Simulation summary

compound  space group  case  lab value  theory  result
NaSr23MnW7N32  Cm, #8  -  -  r2SCANh  calculated band gap with spin-orbit coupling 2.02 eV; density 5.26 g/cm³; energy above competing phases 75 meV/atom
Cs2AgVSe4  Fddd  -  -  HSE  calculated band gap 2.0 eV
Gd2Sn2O7  Fd-3m  (210) surface  -  r²SCAN  surface energy 1.9 J/m2
Al3ReO6  R-3, #148  (10-17) surface plane  -  r²SCAN  ionization energy 4.7 eV
Hf2NS  P6_3/mmc, #194  -  -  r²SCAN  net moment 0.0 μB/atom
Ga4As3P  P-43m, #215  -  -  r2SCAN+rVV10  net moment 0.0 μB/atom
NbMoO4  P-1, #2  (0 1 0) surface plane  -  r²SCAN  surface energy 1.6 J/m2
scheelite-type calcium molybdate  -  -  volume = 12.98 Å³/atom (diffraction)  r2SCAN+U  volume 13 Å³/atom